DFT-r2SCAN run on Mg3Rh4Al in P4/mmm finished: average DOS within approximately ±0.2 eV of the Fermi level = 0.392 states/eV per atom
PBEsol+DMFT run on tetragonal IrRhIn₂ in P4/mmm finished: largest long-lived d-shell local moment in the paramagnetic state = 0.091 Bohr magnetons, maximum instantaneous local moment of a d shell = 1.124 Bohr magnetons, mass enhancement factor = 1.081
DFT (LDA) run on monoclinic Ca₄PBiBrCl in P2/m (remark: doubtful: the cell and its end members may not have kept one structure) finished: excess enthalpy over a mechanical mixture of P2/m Ca₄PBiBr₂ and P2/m Ca₄PBiCl₂ = 12.79 meV per atom
DFT-r2SCAN run on trigonal SnSi₁₁ in P3m1 (remark: doubtful: two programs disagree under PBEsol) finished: average κL at room temperature = 51.93 W/m·K, lattice contribution to the thermal conductivity normal to the c axis at room temperature = 69.63 W/m·K, c-axis κ_lat at room temperature = 16.54 W/m·K, orientation-averaged phonon thermal conductivity at room temperature for isotopically pure material = 56.41 W/m·K
DD-RSH-CAM run on trigonal CoAg₃C₆P₆ in P3̄1m finished: calculated band gap = 2.65 eV
DFT-r2SCAN run on tetragonal MgFePt₂ in P4/mmm, +1% (001) biaxial strain finished: εzz (z normal to the (001) plane) = -0.968 %
DFT-r2SCAN run on orthorhombic MgHfZnGa in Pmmm finished: min. optical phonon freq. at Γ (imag. as negative) = 118.4 cm-1
DFT-PBEsol run on Pb4SnSe5 in R-3m (remark: without LO-TO splitting) finished: ω_max(Γ) = 153 cm-1 [lab value: Pb0.8Sn0.2Se (alloy, Fm-3m): highest zone-centre phonon = 49 cm⁻¹ (film, 300 K, infrared reflectance)]
DFT-HSE06 run on corundum-type vanadium(III) oxide, -2.4% (101̄0) biaxial strain finished: highest spin magnetic moment among all atomic sites = 1.645 Bohr magnetons, energy relative to the unstrained structure = 12.30 meV per atom, direction-averaged in-plane stress σip (positive for tension) = -8.096 GPa [lab value: unstrained V2O3 (R-3c): ordered moment = 1.2 μB (for V)]
DFT-r2SCAN run on tetragonal Ta₂AuZn in P4/mmm (remark: doubtful) finished: phonon-induced electrical resistivity parallel to the basal plane at room temperature = 14.57 μΩ-cm, electronic mean free path ℓ at room temperature = 7.623 nm
DFT-r2SCAN run on trigonal BeZn₅Se₆ in P3m1 finished: mean atomic volume = 21.8 Å³/atom
DFT-r2SCAN run on Y2O3 in Pbcn finished: mean atomic volume = 14.1 Å³/atom [lab value: Y2O3 (Ia-3): volume = 14.81 Å³/atom (diffraction)]
DFT-HSE06 run on tetragonal MoSi in P4/nmm, lattice fixed to that of MoAl finished: average DOS within approximately ±0.2 eV of the Fermi level = 0.239 states/eV per atom, average Fermi velocity = 4.434 10⁵ m/s
DFT (LDA) run on trigonal LaHfNbO₆ in P3̄1c finished: hole effective mass (harmonic mean over directions) = 1.918 mₑ
DFT-PBEsol run on tetragonal BaSn₂S₃ in I4/mmm (remark: doubtful: the gap is so narrow that the bands may be inverted) finished: electron effective mass = 0.11 mₑ
DFT-r2SCAN run on NaLiZnGeSe4 in Pc finished: mean atomic volume = 25.6 Å³/atom
r2SCAN+rVV10 run on 2H-tungsten telluride in P6₃/mmc, uniaxial [0001] strain of -0.8% finished: mean atomic volume = 25.5 Å³/atom
DFT-HSE06 run on monoclinic NaSe₂F₂ in C2/m finished: min. optical phonon freq. at Γ (imag. as negative) = -115.3 cm-1
DFT-PBEsol run on tetragonal HfAlC₂ in P4/mmm finished: c13 = 113.3 GPa, c33 = 374.4 GPa, c44 = 86.43 GPa, Poisson's ratio νH in the Hill approximation = 0.272, aggregate compressional wave velocity VP = 6.557 km s⁻¹, polycrystalline shear wave velocity = 3.672 km s⁻¹
GFN1-xTB (tight binding) run on orthorhombic GaAl₄P₂As₃ in Imm2 finished: min. optical phonon freq. at Γ (imag. as negative) = 54.35 cm-1
r2SCAN+D3(BJ)-ATM run on rock-salt SrO in Fm-3m, +1.6% biaxial strain in the (001) plane, other dimensions held finished: min. optical phonon freq. at Γ (imag. as negative) = 187.2 cm-1, relative permittivity εr (electronic contribution, averaged over directions) = 3.506, polarization-averaged long-wavelength refractive index = 1.872, Δn (ne − no) = 0.003 [lab value: unstrained SrO (Fm-3m): refractive index = 1.87 (average index); unstrained SrO (NaCl type, Fm-3m): electronic permittivity = 3.31]
DFT-PBEsol run on tetragonal AlBN₂ in P4̄m2, at p = 2.5 GPa finished: mean atomic volume = 8.0 Å³/atom
DFT-PBEsol run on hexagonal Y₄C₂SSe in P6̄m2 finished: B0 = 109 GPa
GLLB-SC run on monoclinic Mg₂ZnC₃N₆ in C2/m finished: electron effective mass = 1.10 mₑ